{"formula": "tetragonal Au3 Ca2 Sn1 Zn4", "sg": "P-4m2", "xc": "DFT-r2SCAN", "ΔHf [eV/atom]": -0.49}
{"formula": "tetragonal Co1 Mo4 Nb5", "sg": "P4/mmm", "xc": "DFT-r2SCAN", "ΔHf [eV/atom]": -0.10}
{"formula": "orthorhombic In1 Pt6 Rh5", "sg": "Cmmm", "xc": "DFT-r2SCAN", "ΔHf [eV/atom]": -0.12}
{"formula": "Ca2ScInO5", "sg": "Cmc21", "xc": "DFT-r2SCAN", "ΔHf [eV/atom]": -2.93}
{"formula": "HfCo4Ga3", "sg": "P4/mmm", "xc": "DFT-r2SCAN", "ΔHf [eV/atom]": -0.30}
{"formula": "tetragonal Cr1 Cu1 Ni14", "sg": "P4/mmm", "xc": "DFT-r2SCAN", "ΔHf [eV/atom]": 0.03}
{"formula": "orthorhombic Nb5 Ru1 Ti2", "sg": "Pbam", "xc": "DFT-r2SCAN", "ΔHf [eV/atom]": -0.14}
{"formula": "tetragonal Ni1 Pt2 V1", "sg": "P4/mmm", "xc": "DFT-r2SCAN", "ΔHf [eV/atom]": -0.45}
{"formula": "Ca2RuP4", "sg": "P21/c", "xc": "DFT-r2SCAN", "ΔHf [eV/atom]": -0.96}
{"formula": "tetragonal As4 Ca2 Pd1 Rh3", "sg": "P-4m2", "xc": "DFT-r2SCAN", "ΔHf [eV/atom]": -0.81}
{"formula": "orthorhombic calcium metavanadate", "sg": "C222", "lab value": "CaV2O6 (C2/m): formation enthalpy = -2.682 eV/atom (298 K, Kubaschewski's thermochemical tables)", "xc": "DFT-r2SCAN", "ΔHf [eV/atom]": -2.78}
{"formula": "hexagonal Cu1 In3 La3 Pt2", "sg": "P-62m", "xc": "DFT-r2SCAN", "ΔHf [eV/atom]": -0.92}